Q: What does first-order quasi-harmonic phonons in HSE06 (with r2SCAN's k-mesh correction) give for SrCu4Zn2 (space group P2_1/c)?
A: The HSE06 share of the thermal expansion from γ > 0 modes offset by γ < 0 modes at 300 K is 0.00 %.

Task: estimate the HSE06 result for indium(II) sulfide (space group Pnnm).
Answer: average volume per atom 25.5 Å³/atom
Experimentally, it has a volume of 23.29 Å³/atom (diffraction).

Q: What does r2SCAN+rVV10 give for ordered Rb0.75K0.25GaO2 (space group P2_12_12_1)?
A: The calculated band gap E_g is 3.81 eV.

Q: What does r2SCAN+rVV10 with independent particles and HSE06's gap, where absorption reaches 1 per μm give for γ-germanium monotelluride (space group Pnma) (remark: by direct transitions alone, 0.09 eV above the indirect gap)?
A: The photon energy at α = 1 × 10⁴ cm⁻¹ is 0.67 eV.

Q: What does r²SCAN give for LiGeBS4 (space group I-4)?
A: The bulk modulus is 47 GPa.

Task: estimate the r²SCAN result for ScZn3 (space group Pm-3m).
Answer: calculated band gap E_g 0.00 eV

Task: estimate the PBEsol result for the C15 ZrCr2(331) surface (space group Fd-3m) (no spin).
Answer: E_surf 3.00 J m-2

Task: estimate the r2SCAN, from the optical spectrum result for C14 Laves phase CaCd2.
Answer: intraband plasma frequency 4.31 eV

Task: estimate the r²SCAN result for the (301) surface of Tb2InGe2 (space group P4/mbm).
Answer: electron work function 3.80 eV

Q: What does Meep, on r2SCAN give for Sc2TcAl (space group Fm-3m)?
A: The ER of the wire-grid polarizer (WGP) at 365 nm is 39.7 dB and the transmittance of the wire-grid polariser at a wavelength of 365 nm is 64 %.

Q: What does PBEsol give for Mg3GeBr3 (space group Pm-3m) (remark: the magnetic order is undecided)?
A: The maximum local moment m_max is 0.18 μB, the saturation magnetization is 0.00 T, the magnitude of the spin polarisation P at the Fermi energy is 0.00 % and the lowest energy among non-FM spin configurations, referenced to FM is 0.0 meV per magnetic atom.

Task: estimate the Boltzmann transport at a constant relaxation time (r2SCAN's bands fitted to HSE06's, with spin-orbit coupling) result for BeNiO3 (space group P63/mmc) (temperature: 600, bands: hse06, doping: 21).
Answer: S (p-type, 10²¹ cm⁻³, 600 K, constant τ) 194 uV/K, hole conductivity effective mass at p = 10²¹ cm⁻³ and 600 K 3.26 mₑ, N_v*K* at 600 K for a hole density of 10²¹ cm⁻³ 1.6, peak thermoelectric power factor (PF) for holes at 600 K with a constant relaxation time of 10 fs 32.3 μW/(cm K²), p-type PF_max (best axis, 600 K, τ = 10 fs) 47.0 μW/(cm K²) and ratio of the maximum p-type power factor along the best axis to the worst-axis power factor at the same carrier concentration and 600 K 15.3

Task: estimate the r2SCAN+rVV10 result for ZrAu3 (space group Pmmn).
Answer: E_form -0.55 eV/atom

Q: What does r²SCAN give for NbCuGa2 (space group P4/mmm)?
A: The E_form is -0.32 eV/atom.

Q: What does r²SCAN give for YIn5N6 (space group P31m) (temperature: 300, grain: 50)?
A: The κ_L along c at 300 K (r2SCAN-BTE) is 55.87 W/(m·K) and the fraction of bulk lattice thermal conductivity retained at a grain size of 50 nm at 300 K (r2SCAN) is 31 %.

Task: estimate the r2SCAN+rVV10 result for the (111) surface of BeSiN2 (space group P-42c) (remark: may be polar).
Answer: E_surf 3.71 J m-2